Ba10(PO4)6S (P-3): calculated and measured properties

Volume: calculated: DFT (r2SCAN) 17.08 Å³/atom | experiment: 17.00 Å³/atom (diffraction)